When In<sub>5</sub>N<sub>2</sub>As<sub>3</sub> in R3m is calculated with PET-OMAD-S (machine-learned potential), the atomic volume is 23 Å³ per atom. When Ru<sub>3</sub>Ga in Fm-3m is calculated with PET-OMat-S (machine-learned potential), the shear modulus (VRH average) is 56.46 GPa, the E<sub>Hill</sub> is 156.7 GPa, the elastic modulus C<sub>11</sub> is 260.0 GPa, the elastic modulus C<sub>12</sub> is 217.9 GPa, the elastic modulus C<sub>44</sub> is 106.6 GPa and the VRH Poisson's ratio is 0.387. When BaPbZr2O6 in Cmcm is calculated with DFT-r2SCAN, the electron effective mass m* is 0.66 m_0. We ran DFT-PBE on SrV<sub>2</sub>C<sub>2</sub> in P4mm (ISPIN = 1) and found that its mean density of states in a window of roughly ±0.4 eV centred on E<sub>F</sub> is 0.733 states/eV per atom and its energy relative to the solution obtained from ferromagnetic initial spins is 2.50 meV per V atom. When rutile NbO<sub>2</sub> (under 9 GPa pressure) is calculated with DFT-PBEsol, the mean density of states in a window of roughly ±0.2 eV centred on E<sub>F</sub> is 0.472 states/eV per atom. When LiAgGa<sub>2</sub>Si<sub>2</sub> in P-3m1 (under 3 GPa pressure) is calculated with DFT-PBE, the mean density of states in a window of roughly ±0.2 eV centred on E<sub>F</sub> is 0.210 states/eV per atom. We ran MACE-MPA-0 (machine-learned potential) on Mn in Fm-3m (Fmmm input geometry) and found that its atomic volume is 11 Å³ per atom. Measurements on Mn (I-43m) find a volume of 12.21 Å³/atom (298 K, diffraction). We ran DFT-PBE on ordered Sn<sub>0.125</sub>Si<sub>0.875</sub>C in Pm and found that its directionally averaged hole effective mass (harmonic mean) is 0.667 m_0.